First-principles data

Task: estimate the Boltzmann equation in r2SCAN+rVV10 result for NaI (sodium iodide) (Fm-3m, no. 225) (temperature: 300).
Answer: mean lattice thermal conductivity in r2SCAN with dispersion forces at 300 K 2.15 W/(m K)
When it is measured, the thermal conductivity is 1.8 W/(m K) (300 K).